First-principles data

HSE06@PBE predicts that HfZrCl8 in P2 (+1% biaxial strain in the (100) plane) has a calculated minimum direct band gap of 5.239 eV.

PBE+D3(BJ) predicts that GaVTe4 in P-6m2 (remark: doubtful: the cell's symmetry or starting geometry may have kept it from a lower structure) has a density of 6.975 g/cm³, a mean NN distance of 2.766 Å, a unit-cell edge length a of 3.580 Å, a c of 13.54 Å and a Ga-site bond length averaged over the 6 nearest neighbours of 2.840 Å.

SevenNet-l3i5 (machine-learned potential) gives In3GaP4 in P-43m ((111) biaxial strain, ε = +2.4%) a cell volume per atom of 25.8 A^3/atom.

DFT-PBE gives Mo3TaS8 in P-6m2 (remark: doubtful: it includes the strain energy of another functional's geometry) an enthalpy of formation of -0.90 eV per atom.

When unstrained AlAs (F-43m) is measured, the band gap is 2.16 eV. HSE06@PBE gives cubic aluminum arsenide (-3% uniaxial deformation along [111]) a calculated band-gap energy of 1.88 eV.

DFT (r2SCAN) predicts that MgZnSiO4 in Imma (+2.4% [010] uniaxial strain, lateral dimensions fixed) has an energy relative to the unstrained structure of 5.397 meV atom⁻¹ and a σ_uniaxial (tensile > 0) of 7.662 GPa.

DFT (LDA) predicts that BiVS4 in P-6m2 (remark: doubtful) has a cell volume per atom of 18.9 A^3/atom.

DFT-PBEsol predicts that Sr2TiMnO6 in P4/mmm (+2.4% uniaxial deformation along [110]) (remark: not the ground state) has a magnetization M of 0.30 μ_B/atom.

MACE-MPA-0 (machine-learned potential) gives Al8P7As in R3 a bulk modulus K of 81 GPa.

MACE-MPA-0 (machine-learned potential) gives TaV2CN2 in P3m1 a second-order elastic constant C44 of 35.79 GPa, a Poisson's ratio from the Hill-averaged bulk and shear moduli of 0.366, a longitudinal acoustic velocity (polycrystalline average) of 6.484 km/s, a transverse acoustic velocity v_T in polycrystalline form of 2.977 km/s and a θ_D from the mean sound velocity of 467.7 K.

revPBE+D3(BJ) gives MgH4ZnO4 in P2/m ((100) biaxial strain, ε = +1.2%) a calculated band-gap energy of 3.26 eV.

DFT-PBE gives ZrPtSi2 in Pmn21 a cell volume per atom of 15.9 A^3/atom.

DFT-PBEsol predicts that HfSnS4 in P21/m (on the lattice of HfTiS4) has a wavenumber of the lowest-lying optical phonon at the Brillouin zone centre (negative if imaginary) of 38.24 cm^-1.

PET-OMat-S (machine-learned potential) predicts that orthorhombic chromium monoboride (+2% uniaxial deformation along [010]) has an energy relative to the unstrained structure of 4.965 meV atom⁻¹ and a σ_uniaxial (tensile > 0) of 9.422 GPa.

PET-OMat-S (machine-learned potential) predicts that TaNbW2C4 in P2/m (remark: without LO-TO splitting) has a highest phonon wavenumber at q = 0 (without LO–TO splitting) of 666 cm^-1.

MACE-MPA-0 (machine-learned potential) predicts that PtNiGeSi in Pmn21 has a wavenumber of the lowest-lying optical phonon at the Brillouin zone centre (negative if imaginary) of 62.94 cm^-1.

WC+SOC gives a free-standing 2D crystal of YTeI a m_h* (harmonic average over directions) of 0.426 m_e.

DFT (r2SCAN) gives tritungsten carbide in Pnma ((010) biaxial strain, ε = -0.8%) a cell volume per atom of 12.9 A^3/atom.

DFT-PBEsol predicts that LaFe2Pb2 in I4/mmm has a magnetization M of 1.04 μ_B/atom.

GW (G0W0 from PBE) gives SiC3 in P-4m2 ((001) biaxial strain, ε = +1.5%) a calculated minimum direct band gap of 2.673 eV.

DFT (LDA) gives GaAlAs2 in P3m1 (using the GaAlP2 cell parameters) a calculated minimum direct band gap of 1.390 eV.

MACE-MPA-0 (machine-learned potential) predicts that CoPtAl2 in P4/mmm has a wavenumber of the lowest-lying optical phonon at the Brillouin zone centre (negative if imaginary) of 103.2 cm^-1.

GW (G0W0 from PBE) predicts that sodium yttrium fluoride in R-3m (using the NaInF4 cell parameters) has a calculated band-gap energy of 10.80 eV.

hybrid DFT (HSE06) gives Mn2PCl in P3m1 (FM) a maximum site-projected spin moment of 4.148 Bohr magnetons.

PBE+D3(BJ) predicts that KF in Fm-3m (+1.5% uniaxial strain along [111], other dimensions held) has an energy relative to the unstrained structure of 0.667 meV atom⁻¹ and a σ_uniaxial (tensile > 0) of 0.743 GPa.

DFT-PBE gives BAlSb2 in R3m ((0001) biaxial strain, ε = -0.5%) a density of states within about 0.2 eV of the Fermi energy of 0.053 states/eV per atom, an energy relative to the unstrained structure of 0.491 meV atom⁻¹ and an average in-plane normal stress (+ tensile, − compressive) of -0.652 GPa.

DFT-PBE gives Ge5SnN8 in Pm a conduction-band effective mass of 0.20 m_e.

DFT-PBE predicts that HgZn3S4 in P3m1 (-0.75% biaxial strain in the (0001) plane) has a unit-cell edge length a of 3.899 Å, a c of 13.08 Å, a density of 5.062 g/cm³, a mean NN distance of 2.378 Å, a shortest S nearest-neighbour distance of 2.344 Å and a maximum first-shell S–neighbour separation r_max of 2.540 Å.

In experiments on Sn (I41/amd), the volume is 27.06 Å³/atom (298 K, diffraction). optB88-vdW predicts that hcp tin in P63/mmc has a cell volume per atom of 28.0 A^3/atom.

DFT-PBEsol predicts that Ru2PbSi in P21 has an enthalpy of formation of 0.06 eV per atom.

PBE+D3(BJ) gives VPtSSe3 in P3m1 ((0001) biaxial strain, ε = -4.5%) a magnetization M of 0.17 μ_B/atom.

r²SCAN+rVV10 predicts that TaMoSe4 in P-3m1 (remark: doubtful: it includes the strain energy of another functional's geometry) has an enthalpy of formation of -0.81 eV per atom.